Simulation summary

crystal	symmetry	system	theory	remark	result	measured
monoclinic Cu$_2$HgHfS$_3$Se	Cm	-	PET-OMAD-S (machine-learned potential)	-	lowest Γ-point phonon frequency excluding acoustic modes (imaginary reported as negative) 35.31 1/cm	-
C2N2S	Cmce	-	HSE06+D3	-	calculated energy band gap 5.2 eV	-
trigonal Cd$_3$SiS$_2$F$_6$	P-3m1	-	DD-r2SCANH	-	calculated energy band gap 5.2 eV	-
IrAlO4	I41md	-	TM	-	D(E) averaged from about 0.4 eV below to about 0.4 eV above E$_F$ 0.323 states/eV per atom	-
CuAu-ordered Ga$_2$PAs	-	(001) in-plane biaxial strain of +2%	GGA-PBEsol	-	calculated direct gap E$_g$,dir 0.775 eV	GaP0.5As0.5 (alloy, F-43m): smallest direct gap = 2.04 eV (polycrystal, 1e+17 carriers per cm³, 300 K, electroreflectance)
triclinic V$_2$WO$_8$	P1	-	rMGGAC	-	lowest photon energy hν with α ≥ 10 μm⁻¹ 3.394 eV; reflectivity R(λ = 589 nm) 19.85 %; real refractive index (589 nm) 2.607; extinction coefficient at 589 nm 0.003; real refractive index (193 nm) 1.698; extinction coefficient at 193 nm 1.512	-
monoclinic Ag$_2$Te$_2$Se	C2/m	-	GGA-PBEsol	-	D(E) averaged from about 0.2 eV below to about 0.2 eV above E$_F$ 0.525 states/eV per atom	-
orthorhombic NaCd$_2$InS$_4$	Fmm2	-	HSE	-	reflectivity R(λ = 589 nm) 16.49 %; real refractive index (589 nm) 2.368; extinction coefficient at 589 nm 0.000; real refractive index (193 nm) 2.664; extinction coefficient at 193 nm 1.349	-
monoclinic LuBiH$_2$O$_2$S$_2$	Pm	lattice fixed to that of YLuH$_2$O$_2$S$_2$	HLE16	doubtful	orientationally averaged effective hole mass (harmonic average) 0.369 m_e	-
Nb₂ReS₆	No. 8	-	vdW-DF3-opt2	-	formation energy per atom -1.1 eV/atom	-
pyrite-type palladium diselenide	-	-	PET-MAD-S 1.6 (machine-learned potential)	-	V/N 20 Å³/atom	PdSe2 (Pbca): volume = 21.20 Å³/atom (diffraction)
Au3AgSn3	Cm	+1% biaxial strain in the (100) plane	TM	-	V/N 22 Å³/atom	-
orthorhombic CsRbLi$_4$As$_2$	Pmm2	-	SG4	-	formation energy per atom -0.5 eV/atom	-
hexagonal NiCo$_6$Pt	P-6m2	-	LDA	-	lowest Γ-point phonon frequency excluding acoustic modes (imaginary reported as negative) 110.7 1/cm	-
Pb8S5SeTe2	P2/m	+4.5% uniaxial strain along [001], other dimensions held	PET-MAD-S 1.6 (machine-learned potential)	-	energy relative to the unstrained structure 12.57 meV/atom; stress along the uniaxial loading direction (positive for tension) 2.994 GPa	-
tetragonal platinous sulfide (PtS)	P4$_2$/mmc	(001) in-plane biaxial strain of -1.5%	GW (G0W0 from PBE)	-	calculated direct gap E$_g$,dir 1.087 eV	PtS (tetragonal, B17, P42/mmc): band gap = 0.64 eV (polycrystal, thermal gap, p-type)
MgCoNi3O8	R-3m	+3% biaxial strain in the (11-20) plane	HSE	doubtful: the cells may differ in a second way, such as a distortion that only some of them made, so their differences needn't come from the stated change	D(E) averaged from about 0.4 eV below to about 0.4 eV above E$_F$ 0.370 states/eV per atom; energy relative to the unstrained structure 11.17 meV/atom	-
hexagonal Y$_3$Pt$_2$Ni$_3$	P-62m	-	LDA	-	V/N 17 Å³/atom	-
Mn6S4SeTe	Cm	+1% uniaxial strain along [001]	HSE	not the ground state	V/N 25 Å³/atom	-
tetragonal Nb$_2$FeIr	P4/mmm	lattice fixed to that of Hf$_2$FeIr	GGA-PBEsol	-	average nearest-neighbor distance 2.757 angstrom; average nearest-neighbor distance at the 8-coordinate Nb site 2.757 angstrom	-
C11b Cr$_2$Al	I4/mmm	uniaxially strained by -1% along [100]	r2SCAN+rVV10	-	V/N 12 Å³/atom	-
tetragonal FeAgO$_4$	I-4	(100) in-plane biaxial strain of +1.6%	GGA-PBEsol	-	magnetic moment per atom 0.2 Bohr magnetons per atom	-
orthorhombic SnTe$_3$	Cmcm	-	r2SCAN+rVV10	-	formation energy per atom -0.1 eV/atom	-
monoclinic Cr$_3$Hf$_2$Ta$_3$C$_8$	P2/m	uniaxially strained by +3% along [001]	PET-OMat-S (machine-learned potential)	-	V/N 11 Å³/atom	-
tetragonal Nb$_5$Mn$_4$Co	P4/mmm	-	LDA	-	D(E) averaged from about 0.2 eV below to about 0.2 eV above E$_F$ 0.647 states/eV per atom; spin polarization ratio near the Fermi energy 7.20 %; maximum site-projected spin moment 0.926 μB	-
orthorhombic Tl$_2$PdS$_2$	Cmc2$_1$	-	TPSS	doubtful: the gap is so narrow that the bands may be crossed or inverted	calculated direct gap E$_g$,dir 0.497 eV	-
tetragonal sodium metaniobate (NaNbO$_3$)	P4mm	[001], [110] shear strain component = +1.8%	RS-DDH	-	calculated energy band gap 3.6 eV	unstrained NaNbO3 (orthorhombic perovskite, Pbcm): band gap = 3.45 eV
monoclinic Co$_2$Cu$_3$Au$_3$	P2/m	-	r²SCAN	-	D(E) averaged from about 0.2 eV below to about 0.2 eV above E$_F$ 0.481 states/eV per atom; spin polarization ratio near the Fermi energy -44.28 %; maximum site-projected spin moment 2.050 μB	-
rhombohedral VGaO$_3$	R3c	-	MACE-MPA-0 (machine-learned potential)	-	bulk elastic modulus 190 GPa	-
monoclinic cesium tetrafluoroantimonate (CsSbF$_4$)	C2	-	SevenNet-0 (machine-learned potential)	-	polycrystalline shear modulus in the Voigt-Reuss-Hill approximation 6.04 GPa; Young's modulus E in the Hill approximation 15.83 GPa; Poisson's ratio (Voigt–Reuss–Hill average) 0.311; polycrystalline longitudinal sound velocity 2.362 km s⁻¹; transverse elastic wave velocity in the polycrystal 1.237 km s⁻¹; Debye temperature from elastic constants 144.5 K	-
tetragonal Y$_2$Co$_3$RuGe$_4$	P-4m2	-	PBEsol+SOC	doubtful	D(E) averaged from about 0.2 eV below to about 0.2 eV above E$_F$ 0.540 states/eV per atom	-
tetragonal ZnRhSi$_2$	P4/nmm	-	PET-OMAD-S (machine-learned potential)	-	V/N 14 Å³/atom	-